DFT results

TiSiO4 [F-43m] was studied in SevenNet-l3i5 (machine-learned potential) (remark: without LO-TO splitting), where its highest zone-center phonon frequency equals 1031 cm⁻¹.

Within HSE06, a free-standing 2D crystal of Bi2Te2S (+2.4% uniaxial strain along a shortest lattice vector) is found to have an electron affinity of 4.6 eV.

Al3NAsSb [P3m1] was studied in PBEsol, where its volume equals 20 Å³ per atom.

Zr3Si3N8 [R3] was studied in PBE, where its hole mass (harmonic mean over directions) equals 1.981 m_e.

Within HSE06@PBE, Al7InN8 [P4/mmm] (+3% biaxial strain in the (001) plane, other dimensions held) is found to have a calculated band gap of 3.4 eV.

Within GW (G0W0 from PBEsol), Al2GaInN4 [P3m1] is found to have a calculated smallest direct gap of 2.327 eV.

Within PBE, NiCoSe2 [P-3m1] is found to have a density of states within about 0.2 eV of the Fermi level of 0.838 states/eV per atom and a mean Fermi velocity of 3.306 10⁵ m/s.

Within SCAN, PtRuZrSi2 [I-4m2] is found to have a volume of 15 Å³ per atom.

Within PBEsol, Cu3AgZr2 [P3m1] is found to have a formation energy of 0.2 eV per atom.

Within r2SCAN, B11 AgTi is found to have a density of states within about 0.2 eV of the Fermi level of 0.435 states/eV per atom.

VMoN2 [P3m1] was studied in PBE, where its volume equals 9 Å³ per atom.

Within r2SCAN, chalcopyrite CuInSe2 [I-42d] (+0.75% shear strain between [100] and [001]) is found to have an energy relative to the unstrained cell of 0.142 meV/atom and a shear stress of 0.246 GPa.

Within r2SCAN, Al3Ag [Pm-3m] is found to have a density of states within about 0.2 eV of the Fermi level of 0.322 states/eV per atom and a mean Fermi velocity of 13.91 10⁵ m/s.

Within LDA, B2 MnV is found to have a bulk modulus of 282 GPa.

Within rVV10, MoSe2 [R3m] (on the lattice of MoS2) is found to have a lowest optical phonon at the zone centre (negative if imaginary) of 171.6 cm⁻¹.

3C-SiC [F-43m] (+2.4% uniaxial strain along [001]) was studied in GFN1-xTB (tight binding) (remark: without LO-TO splitting), where its highest zone-center phonon frequency equals 679 cm⁻¹. Measurements on unstrained SiC (3C (zinc blende), F-43m) find a highest zone-centre phonon of 797.5 cm⁻¹ (292 K, FTIR reflectance).

rutile TiO2 (-0.8% uniaxial strain along [001]) was studied in r2SCAN, where its calculated band gap equals 2.2 eV. In experiments on unstrained TiO2 (rutile, P42/mnm), the band gap is 3.0 eV (bulk).

GeSi5C2 [R3m] (+1% biaxial strain in the (0001) plane) was studied in PBEsol, where its lattice constant a equals 3.332 Å, its lattice constant c equals 36.26 Å, its density equals 3.389 g/cm³, its mean distance to the nearest neighbour equals 2.073 Å, its shortest distance from C to its first shell of neighbours equals 1.900 Å and its longest distance from C to its first shell of neighbours equals 2.006 Å.

ZrIn2N2S2 [P-6m2] was studied in PET-OMAD-S (machine-learned potential) (remark: without LO-TO splitting), where its highest zone-center phonon frequency equals 620 cm⁻¹.

Within vdW-DF-C09, WZrRuN3 [P-6] (remark: doubtful: it includes the strain energy of another functional's geometry) is found to have a formation energy of -0.6 eV per atom.

GaIn3N4 [C2/m] (+1.6% biaxial strain in the (001) plane) was studied in GFN1-xTB (tight binding), where its volume equals 14 Å³ per atom.

CaPd5Se [P4/mmm] was studied in MACE-MPA-0 (machine-learned potential), where its volume equals 18 Å³ per atom.

Al3GaN2P2 [Pm] was studied in PET-OMat-S (machine-learned potential) (remark: without LO-TO splitting), where its highest zone-center phonon frequency equals 621 cm⁻¹.

AlInNSb [Cm] (-1% biaxial strain in the (010) plane) was studied in PET-MAD-S 1.6 (machine-learned potential), where its volume equals 20 Å³ per atom.